Calculated properties

formula  space group  case  theory  remark  result  observed
Ba2SrSeO6  Fm-3m  -  HSE  -  calculated VBM–CBM gap 4.57 eV  -
LaCu3Se3(0001) slab  P-31m  -  r²SCAN  -  surface formation energy 0.39 J/m^2  -
PrSc11Al12N24(10-1) slab  Pm  -  r²SCAN  -  surface formation energy 1.76 J/m^2  -
rhombohedral K2Sn2O3  R-3m  -  HSE  -  volume per atom 21.6 Å³ per atom  volume = 21.28 Å³/atom (diffraction)
Ca2Zn7  R-3m  -  r²SCAN  -  average formation energy E_f for a vacancy set 0.75 eV  -
ordered Ag2Te0.5S2.5  P-1  -  r2SCAN+rVV10  -  formation energy per atom 0.03 eV/atom  -
spinel MgRh2O4  -  -  r²SCAN  -  calculated VBM–CBM gap 1.59 eV  -
KMgBi  P4/nmm  share: 10  HSE06 with 10% exact exchange  -  HSE06 bandgap (10% HF exchange) 0.66 eV  band gap = 0.02 eV (single crystal, 5.2 K, scanning tunnelling spectroscopy)
Co7Pt(0001) slab  P-6m2  -  r²SCAN  -  molecular N2 adsorption energy (DFT, r2SCAN) -0.49 eV  -
Ca4ZrN4  P-1  Y on Ca's site  a hydrogen-like model (on r2SCAN's band mass)  a hydrogen-like estimate  EC − ED (HSE06) 0.03 eV; HSE06 energy separation between the deepest defect level and the nearest band edge 0.03 eV  -
SrBeSbH  P4/nmm  -  HSE  -  calculated VBM–CBM gap 1.04 eV  -
ZrNbN2  P63/mmc  -  r²SCAN  -  net magnetic moment μ 0.00 μB per atom  -
Ta3Ga2N  P4132  -  r²SCAN  -  elastic shear modulus 113 GPa; Young's modulus 291 GPa  -
RbBa2Sb5  Cmc21  interstitial H  r2SCAN+rVV10, against HSE06's band edges  -  energy separation between the deepest defect level and the nearest band edge 0.26 eV; position of the defect's donor level below E_CBM 0.39 eV; acceptor level position above Ev 0.26 eV; formation energy of H_i⁺ at the VBM 1.13 eV  -
Ag2SnTeSe2  Cmc21  (100) surface  r2SCAN+rVV10  -  surface formation energy 0.28 J/m^2  -
CaCdO2  Pnma  NSP calculation  r²SCAN  -  calculated minimum direct band gap 2.05 eV  Cd0.5Ca0.5O (alloy, Fm-3m): optical gap = 2.83 eV
wolframite-type scandium orthotantalate  P2/c  -  G0W0@r2SCAN (with r2SCAN's spin-orbit coupling added)  -  calculated difference between the direct and fundamental band gaps (G0W0+SOC) 0.00 eV  -
Nb7Mo  P-6m2  -  r²SCAN  -  mass density 8.51 g cm⁻³; energy relative to competing phases 373 meV atom⁻¹; cohesive energy Ec 6.00 eV/atom; electronic DOS g(EF) 1.32 per eV per atom  -
thorium digermanide(110) slab  Cmmm  -  r2SCAN+rVV10  -  surface formation energy 1.21 J/m^2  -
ilmenite-type zinc metagermanate  R-3  -  r2SCAN, for its lowest face  -  surface energy 0.62 J/m^2; surface IP 6.73 eV  -
La2AlGe  Amm2  -  r²SCAN  -  elastic shear modulus 37 GPa; Young's modulus 92 GPa  -
spinel cadmium aluminum selenide  -  -  r2SCAN+rVV10  -  net magnetic moment μ 0.00 μB per atom  -
Th8Pd30Zn2N  P4/mmm  NSP calculation  r²SCAN  -  formation energy per atom -0.73 eV/atom  -
YCuGe(0001) slab  P63/mmc  -  r²SCAN  -  WF 2.12 eV  -